| compound | symmetry | system | method | remark | result | observed |
|---|---|---|---|---|---|---|
| Al₈P₆SbAs | R3m | - | DFT-PBEsol | - | calculated band gap 0.00 eV | - |
| fergusonite YNbO₄(010) surface | - | film thickness 10.9 Å | DFT-PBEsol | - | calculated band gap 3.39 eV | bulk YNbO4 (monoclinic fergusonite, C2/c): band gap 4.55 eV (powder, UV-vis diffuse reflectance) |
| KRbAu2 | Fm-3m | (110) surface, 11.6 Å film | DFT-HSE06 | - | calculated band gap 0.89 eV | - |
| α-quartz SiO₂ | - | - | vdW-DF-cx | doubtful: it includes the strain energy of another functional's geometry | formation energy -2.70 eV/atom | formation enthalpy -911 kJ/mol (α-quartz, 298 K) |
| Ga₃AlN₄(112̄0) surface | P3m1 | film thickness 4.8 Å | HSE06@PBE | - | ionization potential 6.37 eV | - |
| Ti4CN | Cmmm | (100) surface, 10.6 Å film | DFT-r2SCAN | - | density of states within about 0.2 eV of the Fermi level 0.833 states/eV per atom | - |
| KPt₂S₃ | R3̄m | P substituting for S (P_{S}), substituted fraction x = 1/12 | DFT-r2SCAN | doubtful: the moment doesn't fit the electron count, so bands are partly filled on this k-mesh | net spin moment of the cell 0.875 μB; largest spin moment on one atom 0.159 μB | - |
| K2CdSe2O6 | R-3m | Sr substituting for K, 12.5% Sr | DFT-PBEsol | - | calculated widest gap near the Fermi level 2.302 eV; calculated gap between filled and empty levels 0.438 eV | undoped K2CdSe2O6 (R-3m): band gap 4.77 eV (powder, UV-vis diffuse reflectance) |